With GGA-PBE, we obtain for cobalt difluoride (CoF2) [No. 136] (biaxially strained by -3.6% in the (001) plane) a volume of 12 Å^3/atom. Experiment gives unstrained CoF2 (P42/mnm) a volume of 11.69 Å³/atom (diffraction). Calculations on PNbC2 [No. 186] (at p = 1 GPa) with LDA yield a volume of 11 Å^3/atom. Calculations on CdSn5O6 [No. 8] (-1.5% axial strain in the [100] direction) with LDA yield a volume of 16 Å^3/atom. With PET-OMat-S+D3(BJ) (machine-learned potential), we obtain for HfSSe [No. 156] a volume of 23 Å^3/atom. With PBE+D3(BJ), we obtain for ordered WS0.5Se1.5 [No. 187] a volume of 19 Å^3/atom. Calculations on SnSi2CGe2 [No. 156] with GGA-PBE yield a volume of 20 Å^3/atom. With GGA-PBEsol, we obtain for Sr3ZrTi2O9 [No. 123] (biaxially strained by -1% in the (110) plane) a volume of 12 Å^3/atom. Calculations on γ-cuprous chloride with PET-MAD-S 1.6+D3(BJ) (machine-learned potential) yield a volume of 19 Å^3/atom. When it is measured, the volume is 19.90 Å³/atom (diffraction).